HfV2C2 (space group R-3m) by DFT-r2SCAN → V/N 12 Å^3/atom
YNiP2 (space group I-4m2, No. 119) by DFT-r2SCAN → V/N 17 Å^3/atom
UO2Cl2 (space group Pnma) by r2SCAN+rVV10 → V/N 21 Å^3/atom [expt.: volume 20.99 Å³/atom (diffraction)]
TcIn26P26Se (space group F-43m, No. 216) by r2SCAN+rVV10 → V/N 26 Å^3/atom
Ba31CaTi7SiN32 (space group P1, No. 1) by r2SCANh → V/N 21 Å^3/atom
LiBiO3 (space group Pnna, No. 52) by DFT-r2SCAN → V/N 12 Å^3/atom
Ag13In7Ga7IO28 (space group P3, No. 143) by r2SCANh → V/N 13 Å^3/atom
ScOF (space group P4/mmm) by r2SCAN+rVV10 → V/N 12 Å^3/atom [expt.: ScOF (P21/c): volume 11.46 Å³/atom (diffraction)]
Ti9Pt2C8 (space group R-3m, No. 166) by DFT-r2SCAN → V/N 11 Å^3/atom
VO2(M1) (space group P21/c, No. 14) by r2SCAN+U → V/N 10 Å^3/atom [expt.: volume 9.79 Å³/atom (diffraction)]
CsSi3BP4 (space group P1) by vdW-DF-cx → V/N 23 Å^3/atom
MgHf4Nb6Sn4C8 (space group P2/m) by DFT-r2SCAN → V/N 15 Å^3/atom
La9C48O8 (space group P-3m1) by r2SCAN+rVV10 → V/N 11 Å^3/atom
Mg24HgZn7O32 (space group Pm-3m, No. 221) by DFT-r2SCAN → V/N 10 Å^3/atom
Mo6Se7 (space group P1, No. 1) by DFT-r2SCAN → V/N 24 Å^3/atom
orthorhombic perovskite YInO3, NM calculation by r2SCANh → V/N 13 Å^3/atom [expt.: YInO3 (P63cm): volume 13.86 Å³/atom (diffraction)]
CaFe2Al3 (space group P6/mmm, No. 191) by DFT-r2SCAN → V/N 17 Å^3/atom
Zr8Ge8Sb2AsTe5 (space group Pmm2) by DFT-r2SCAN → V/N 22 Å^3/atom
Gd12Al12O35 (space group P1, No. 1) by DFT-r2SCAN → V/N 11 Å^3/atom
K2PdSi5S12 (space group P4/mbm) by DFT-r2SCAN → V/N 28 Å^3/atom
B9C2N9 (space group Cm, No. 8) by r2SCAN+rVV10 → V/N 9 Å^3/atom
Zr2Ta4Al7 (space group R-3m) by DFT-r2SCAN → V/N 17 Å^3/atom
CsRbSiTe3 (space group P21/c, No. 14) by r2SCAN+rVV10 → V/N 42 Å^3/atom
Ce2OsIr3 (space group R-3m, No. 166) by DFT-r2SCAN → V/N 18 Å^3/atom
Cu4ZnS3 (space group I-4m2, No. 119) by DFT-r2SCAN → V/N 16 Å^3/atom
Tl4SiCS6 (space group P-1, No. 2) by r2SCAN+rVV10 → V/N 25 Å^3/atom
Ca2Cu9Ti8Ru4O36 (space group Immm, No. 71) by DFT-r2SCAN → V/N 10 Å^3/atom
Hf2O3S (space group Pcca) by DFT-r2SCAN → V/N 12 Å^3/atom
CaO2 (space group C2/c, No. 15) by DFT-HSE06 → V/N 12 Å^3/atom
KCa2Ta3O10 (space group P-1) by DFT-r2SCAN → V/N 14 Å^3/atom
Mo2O3(AsO4)2 (space group P4/n, No. 85) by r2SCAN+rVV10 → V/N 15 Å^3/atom
NiAl2O4 (space group Imma) by r2SCAN+U → V/N 9 Å^3/atom